Within r2SCAN meta-GGA, HfTi3O8 (space group P-1, no. 2) is found to have a bulk modulus B0 of 147 GPa.
Within r²SCAN+rVV10, PbGeO3 (lead metagermanate) (space group R-3, no. 148) is found to have a bulk modulus B0 of 48 GPa. Experimentally, PbGeO3 (Pm-3m) has a bulk modulus of 196 GPa (powder, Birch-Murnaghan fit to diamond-anvil-cell P-V data).
Within r2SCAN meta-GGA, Ca3MgTa2N6 (space group C2/m, no. 12) is found to have a bulk modulus B0 of 172 GPa.
Within r²SCAN+rVV10, SrPb2O (space group I4/mmm, no. 139) is found to have a bulk modulus B0 of 57 GPa.
Within r2SCAN meta-GGA, Lu5Pb3Ge (space group C2/m) is found to have a bulk modulus B0 of 66 GPa.
TlCuO (space group C2/c, no. 15) was studied in r²SCAN+U, where its bulk modulus B0 equals 22 GPa.
Within r2SCAN meta-GGA, Ti2CoCuSn2 (space group P-4m2, no. 115) is found to have a bulk modulus B0 of 129 GPa.
Within r²SCAN+U, bilayer Ruddlesden–Popper La3Ni2O7 (space group Cmcm, no. 63) is found to have a bulk modulus B0 of 156 GPa. Measurements on La3Ni2O7 (Cmcm) find a bulk modulus of 143.6 GPa (bilayer Ruddlesden-Popper (2222), single crystal, high-pressure single-crystal XRD).
Within DFT (PBEsol), pyrite copper disulfide is found to have a bulk modulus B0 of 94 GPa. Experimentally, it has a bulk modulus of 98.8 GPa (powder, X-ray diffraction to 7 GPa).
Within r2SCAN meta-GGA, MgZr3N (space group Pm-3m, no. 221) is found to have a bulk modulus B0 of 133 GPa.
vanadium aluminum carbide MAX phase was studied in r2SCAN meta-GGA, where its bulk modulus B0 equals 186 GPa. Experiment gives it a bulk modulus of 152 GPa (sound velocities).
Within r2SCAN meta-GGA, TaMo (space group Imma, no. 74) is found to have a bulk modulus B0 of 238 GPa.